Simulation summary

Experiment gives GdNaS2 (R-3m) a = 4.019, c = 19.958 Å (powder, diffraction). Within DFT (PBEsol), GdNaS$_2$ (R$\bar{3}$m) is found to have a density of 4.498 g/cm³, a mean distance to the nearest neighbour of 2.788 Å, a lattice constant a of 3.982 Å, a lattice constant c of 19.71 Å and a mean distance from the Na site to its 6 nearest neighbours of 2.908 Å.
WRu2Al6 (Fmmm) was studied in DFT (PBEsol), where its density equals 7.084 g/cm³, its mean distance to the nearest neighbour equals 2.589 Å, its lattice constant a equals 4.497 Å, its lattice constant b equals 8.461 Å, its lattice constant c equals 13.50 Å and its mean distance from the W site to its 14 nearest neighbours equals 2.830 Å.
Within HSE06 hybrid DFT, Ag$_3$ClI$_2$ (Imm2) is found to have a density of 5.121 g/cm³, a mean distance to the nearest neighbour of 2.716 Å, a lattice constant a of 4.568 Å, a lattice constant b of 13.69 Å, a lattice constant c of 6.356 Å and a mean distance from the Ag site to its first shell of neighbours of 2.661 Å.
MgSnN$_2$ (Cm) was studied in r2SCAN meta-GGA, where its density equals 5.078 g/cm³, its mean distance to the nearest neighbour equals 2.053 Å, its lattice constant a equals 11.28 Å, its lattice constant b equals 3.402 Å, its lattice constant c equals 5.921 Å and its β of the conventional cell equals 100.1 °.
Yb$_2$PdAuSb$_2$ (P$\bar{4}$m2) was studied in DFT (PBEsol), where its density equals 10.38 g/cm³, its lattice constant a equals 4.649 Å, its lattice constant c equals 6.613 Å and its mean distance from the Au site to its 8 nearest neighbours equals 2.878 Å.
Within DFT (PBEsol), FePt$_4$PdSb (P4/mmm) is found to have a density of 15.52 g/cm³, a mean distance to the nearest neighbour of 2.701 Å, a lattice constant a of 3.898 Å, a lattice constant c of 7.495 Å and a mean distance from the Sb site to its 8 nearest neighbours of 2.697 Å.
In the lab, unstrained UAl3 (Pm-3m) shows a density of 6.8 g/cm³ (theoretical density). Within DFT (PBEsol), AuCu3-type UAl$_3$ (+2.25% uniaxial strain along [001]) (remark: not the ground state) is found to have a density of 6.974 g/cm³, a mean distance to the nearest neighbour of 2.967 Å, a shortest distance from U to its first shell of neighbours of 2.967 Å, a longest distance from U to its first shell of neighbours of 3.009 Å and a mean transverse strain of -0.523 %.
CdGaBiTe (R3m) was studied in r2SCAN meta-GGA, where its density equals 6.412 g/cm³, its mean distance to the nearest neighbour equals 2.743 Å, its lattice constant a equals 4.540 Å, its lattice constant c equals 22.58 Å and its mean distance from the Bi site to its 4 nearest neighbours equals 2.791 Å.
In experiments on PbCO3 (cerussite, Pnma), the density is 6.6 g/cm³ (298 K). Within HSE06 hybrid DFT, PbCO$_3$ (Pmmn) is found to have a density of 6.804 g/cm³, a mean distance to the nearest neighbour of 1.531 Å, a lattice constant a of 5.317 Å, a lattice constant b of 5.262 Å, a lattice constant c of 4.661 Å and a mean distance from the Pb site to its 16 nearest neighbours of 2.953 Å.
Measurements on PtB (hexagonal, P63/mmc) find a density of 17.25 g/cm³ (theoretical density from lattice). Within r2SCAN meta-GGA, PtB (I4$_1$/amd) is found to have a density of 15.68 g/cm³, a mean distance to the nearest neighbour of 2.016 Å, a lattice constant a of 3.435 Å, a lattice constant c of 14.79 Å and a mean distance from the Pt site to its 7 nearest neighbours of 2.433 Å.
Within r2SCAN+D3(BJ), CsAs$_4$N$_3$O$_6$ (P6/mmm) is found to have a density of 3.951 g/cm³, a mean distance to the nearest neighbour of 1.772 Å, a lattice constant a of 5.247 Å, a lattice constant c of 10.06 Å and a mean distance from the Cs site to its 12 nearest neighbours of 3.253 Å.
Within r2SCAN meta-GGA, NiW$_8$ (I4/mmm) is found to have a density of 18.23 g/cm³, a mean distance to the nearest neighbour of 2.691 Å, a lattice constant a of 9.351 Å, a lattice constant c of 3.186 Å and a mean distance from the Ni site to its 8 nearest neighbours of 2.684 Å.
Within DFT (PBEsol), Ta$_3$Cr$_4$ (I4/mmm) is found to have a density of 12.80 g/cm³, a mean distance to the nearest neighbour of 2.594 Å, a lattice constant a of 3.025 Å, a lattice constant c of 21.29 Å and a mean distance from the Cr site to its 8 nearest neighbours of 2.611 Å.
Hf3Ru2Ni (I4/mmm) (I4/mmm order with 67% unlike pairs) was studied in r2SCAN meta-GGA, where its density equals 13.29 g/cm³, its mean distance to the nearest neighbour equals 2.779 Å, its lattice constant a equals 4.538 Å and its lattice constant c equals 19.32 Å.
TaRh (Pmma) was studied in r2SCAN meta-GGA, where its density equals 14.99 g/cm³, its mean distance to the nearest neighbour equals 2.743 Å, its lattice constant a equals 4.599 Å, its lattice constant b equals 2.818 Å, its lattice constant c equals 4.851 Å and its mean distance from the Ta site to its 12 nearest neighbours equals 2.825 Å.
Zr5Tl (P-62m) was studied in r2SCAN meta-GGA, where its density equals 7.903 g/cm³, its mean distance to the nearest neighbour equals 3.151 Å, its lattice constant a equals 5.547 Å, its lattice constant c equals 5.209 Å and its shortest distance from Tl to another atom equals 3.164 Å.
Within DFT (PBEsol), Tl$_2$AgSb (Amm2) is found to have a density of 9.572 g/cm³, a mean distance to the nearest neighbour of 2.844 Å, a lattice constant a of 4.681 Å, a lattice constant b of 5.845 Å, a lattice constant c of 8.096 Å and a mean distance from the Tl site to its first shell of neighbours of 3.287 Å.
Within r2SCAN+D3(BJ), Pt$_3$NiTe$_8$ (R$\bar{3}$m) is found to have a density of 8.791 g/cm³, a mean distance to the nearest neighbour of 2.627 Å, a lattice constant a of 7.852 Å, a lattice constant c of 17.67 Å and a mean distance from the Te site to its 3 nearest neighbours of 2.657 Å.
Within r2SCAN meta-GGA, V2CO (P63/mmc) is found to have a density of 5.903 g/cm³, a mean distance to the nearest neighbour of 2.042 Å, a lattice constant a of 2.939 Å, a lattice constant c of 9.767 Å and a mean distance from the O site to its 6 nearest neighbours of 2.204 Å.
Within r2SCAN meta-GGA, Mg$_2$TaN$_3$ (Cmce) is found to have a density of 5.946 g/cm³, a mean distance to the nearest neighbour of 1.961 Å, a lattice constant a of 5.737 Å, a lattice constant b of 10.69 Å, a lattice constant c of 9.895 Å and a mean distance from the Ta site to its 4 nearest neighbours of 1.952 Å.
Ru$_6$Al$_2$GaB$_6$ (C2/m) was studied in DFT (PBEsol), where its density equals 8.419 g/cm³, its mean distance to the nearest neighbour equals 2.125 Å, its lattice constant a equals 6.300 Å, its lattice constant b equals 12.80 Å, its lattice constant c equals 4.044 Å and its β of the conventional cell equals 106.0 °.
Zn$_7$S$_5$SeTe (R3m) was studied in r2SCAN meta-GGA, where its density equals 5.561 g/cm³, its mean distance to the nearest neighbour equals 2.540 Å, its lattice constant a equals 3.651 Å, its lattice constant c equals 63.99 Å and its mean distance from the Zn site to its 6 nearest neighbours equals 2.606 Å.
Ti$_6$AgSe$_8$ (R$\bar{3}$) was studied in r2SCAN meta-GGA, where its density equals 5.164 g/cm³, its mean distance to the nearest neighbour equals 2.523 Å, its lattice constant a equals 10.10 Å, its lattice constant c equals 11.22 Å and its mean distance from the Ti site to its 9 nearest neighbours equals 2.798 Å.
Within DFT (PBEsol), LiMgNiPb (F$\bar{4}$3m) is found to have a density of 7.653 g/cm³, a mean distance to the nearest neighbour of 2.756 Å, a lattice constant a of 6.365 Å and a mean distance from the Ni site to its 8 nearest neighbours of 2.756 Å.